β-CCuNS (R3m, No. 160), tellurium atom occupying a sulfur lattice site (Te_{S}), sublattice concentration 1/8 by PBEsol => calculated widest gap near the Fermi level 1.925 eV, calculated gap between filled and empty levels 1.925 eV [lab value: undoped CCuNS (beta, hexagonal (rhombohedral), R3m): band gap 3.6 eV (powder, UV-visible absorption)]
AlBaHSn (P3m1, No. 156), neutral barium vacancy (V_{Ba}), calculated in a cell of 36 atoms by HSE06 (remark: doubtful: the moment doesn't fit the electron count, so bands are partly filled on this k-mesh) => calculated widest gap near the Fermi level 0.848 eV, calculated gap between filled and empty levels 0.000 eV, net spin moment of the cell 1.5 μB, largest spin moment on one atom 0.166 μB
Zn2GeSiN4 (Pm) by DSH => calculated widest gap near the Fermi level 2.629 eV, calculated gap between filled and empty levels 2.629 eV
Cd4S3Se (R3m), In substituting for Cd (site 1 of 8), 1 in 24 by HSE06 (remark: doubtful: the cell, or its vacuum, may be too small for this result) => calculated widest gap near the Fermi level 0.850 eV
Hg2WO4 (C2/c), neutral Hg vacancy, 28-atom cell by HSE06 => calculated widest gap near the Fermi level 2.232 eV, calculated gap between filled and empty levels 2.232 eV
AlGa₂N₅Sc₂ (C2/m, No. 12), sulfur atom occupying a nitrogen lattice site (S_{N}) (next to 4 Ga and 2 Sc), sublattice concentration 1/15 by HSE06 => calculated widest gap near the Fermi level 2.009 eV, calculated gap between filled and empty levels 0.000 eV
MgY2SiO6 (R-3) by HSE06 => calculated widest gap near the Fermi level 6.908 eV, calculated gap between filled and empty levels 6.908 eV
Al₇As₂P₅ (R3m, No. 160), neutral arsenic vacancy (V_{As}) (site 1 of 2), calculated in a cell of 56 atoms by HSE06 (remark: doubtful) => calculated widest gap near the Fermi level 0.754 eV, net spin moment of the cell 0.500 μB, largest spin moment on one atom 0.051 μB
Au₃Lu₃Sb₄ (I4̄3d, No. 220), arsenic atom occupying an antimony lattice site (As_{Sb}), sublattice concentration 1/16 by HSE06 => calculated widest gap near the Fermi level 1.012 eV, calculated gap between filled and empty levels 1.012 eV
Ba₃Cr₂S₆ (R3̄c, No. 167), neutral barium vacancy (V_{Ba}), calculated in a cell of 44 atoms by DD-RSH-CAM (remark: not the ground state) => calculated widest gap near the Fermi level 1.886 eV, net spin moment of the cell 22 μB, largest spin moment on one atom 3.237 μB
BiS₂ (C2/m, No. 12), lead atom occupying a bismuth lattice site (Pb_{Bi}) (site 1 of 2), sublattice concentration 1/12 by r²SCAN+D3(BJ) => calculated widest gap near the Fermi level 1.234 eV, calculated gap between filled and empty levels 0.000 eV [lab value: undoped BiS2 (C2/m): optical gap 1.1 eV (at an unstated temperature, by UV-Vis-NIR spectroscopy)]
scheelite-type O₄VY (I4₁/a, No. 88) by HSE06 => calculated widest gap near the Fermi level 4.400 eV, calculated gap between filled and empty levels 4.400 eV [lab value: O4VY (I41/amd): band gap 3.7 eV (phosphor host, Eu activated)]
Al₄CaO₈Sr (Imm2, No. 44), nitrogen atom occupying an oxygen lattice site (N_{O}) (site 1 of 3), sublattice concentration 1/24 by HSE06 (remark: doubtful) => calculated widest gap near the Fermi level 3.133 eV
BaLa₂S₄ (I4̄2d, No. 122), rubidium atom occupying a barium lattice site (Rb_{Ba}), sublattice concentration 1/4 by WC => calculated widest gap near the Fermi level 2.018 eV, calculated gap between filled and empty levels 0.000 eV
KLaO₂ (P6₃/mmc, No. 194) by DD-r²SCANH => calculated widest gap near the Fermi level 6.563 eV, calculated gap between filled and empty levels 6.563 eV
Cu₂MgO₄ (I4₁/amd, No. 141), neutral hydrogen interstitial (Hᵢ), calculated in a cell of 28 atoms by HISS (remark: doubtful) => calculated widest gap near the Fermi level 1.427 eV
As₂Be (P2₁/c, No. 14), neutral arsenic self-interstitial (Asᵢ), calculated in a cell of 48 atoms by N12-SX => calculated widest gap near the Fermi level 1.023 eV, calculated gap between filled and empty levels 1.023 eV, net spin moment of the cell 1 μB, largest spin moment on one atom 0.340 μB
Ba₃O₉W₂ (R3̄c, No. 167), scandium atom occupying a barium lattice site (Sc_{Ba}), sublattice concentration 1/6 by WC => calculated widest gap near the Fermi level 3.193 eV, calculated gap between filled and empty levels 0.221 eV
MoO2Cl2, F substituting for O (site 2 of 2) in a sheet, 1 in 8 by HSE06 => calculated widest gap near the Fermi level 1.609 eV, calculated gap between filled and empty levels 1.609 eV, net spin moment of the cell 1 μB
CdMgS₂ (P4̄m2, No. 115), gold atom occupying a magnesium lattice site (Au_{Mg}), sublattice concentration 1/8 by HSE06 => calculated widest gap near the Fermi level 1.390 eV, calculated gap between filled and empty levels 0.900 eV, net spin moment of the cell 1 μB, largest spin moment on one atom 0.333 μB
Ge₄Si₅Sn (Cm, No. 8), gallium atom occupying a tin lattice site (Ga_{Sn}), sublattice concentration 1/5 by HSE06 (remark: doubtful: the k-mesh, or the interpolation on it, may be too coarse) => calculated widest gap near the Fermi level 0.601 eV
LiNOTi (Pmmn, No. 59) by r²SCAN+rVV10 => calculated widest gap near the Fermi level 1.387 eV, calculated gap between filled and empty levels 1.387 eV
Cd₂STe (I4̄2d, No. 122), neutral tellurium on the sulfur site (Te_{S}), calculated in a cell of 40 atoms by HSE06 => calculated widest gap near the Fermi level 1.601 eV, calculated gap between filled and empty levels 1.601 eV
H6Cu3ZnO6Cl2 (P-3m1), neutral H vacancy, 36-atom cell by HSE06 (remark: doubtful) => calculated widest gap near the Fermi level 1.395 eV
olivine-type CoO₄P, nickel atom occupying a cobalt lattice site (Ni_{Co}), 25% Ni doping by HISS (remark: not the ground state) => calculated widest gap near the Fermi level 2.619 eV, calculated gap between filled and empty levels 2.619 eV, net spin moment of the cell 13 μB, largest spin moment on one atom 3.253 μB
Mg3Cd2Zn3Se8 (Pm), Ga substituting for Zn (site 2 of 3), 1 in 6 by HSE12s (remark: doubtful) => calculated widest gap near the Fermi level 1.550 eV, net spin moment of the cell 0.500 μB, largest spin moment on one atom 0.087 μB
B₂Ba₂ClO₆Y (P2₁/m, No. 11), neutral oxygen vacancy (V_{O}) (site 2 of 4), calculated in a cell of 48 atoms by HSE06 => calculated widest gap near the Fermi level 3.326 eV, calculated gap between filled and empty levels 3.326 eV
CClLa₂N₃ (Cmmm, No. 65), neutral lanthanum vacancy (V_{La}) (6-fold site), calculated in a cell of 28 atoms by r2SCAN (remark: doubtful) => calculated widest gap near the Fermi level 0.964 eV
GaNbO₄ (C2/m, No. 12), zinc atom occupying a gallium lattice site (Zn_{Ga}), 16.7% Zn doping by DD-r²SCANH => calculated widest gap near the Fermi level 3.080 eV, calculated gap between filled and empty levels 3.052 eV, net spin moment of the cell 1 μB, largest spin moment on one atom 0.804 μB
Li2ClBr (P-4m2), Te substituting for Br, 1 in 8 by SCAN => calculated widest gap near the Fermi level 3.692 eV, calculated gap between filled and empty levels 0.000 eV
Sr3ScRhO6 (R-3c), Ba substituting for Sr, 1 in 12 by PBEsol => calculated widest gap near the Fermi level 2.265 eV, calculated gap between filled and empty levels 2.265 eV
ilmenite MgO₃Ti by GW (G0W0 from r²SCAN) => calculated widest gap near the Fermi level 5.771 eV, calculated gap between filled and empty levels 5.771 eV [lab value: band gap 3.7 eV (298 K)]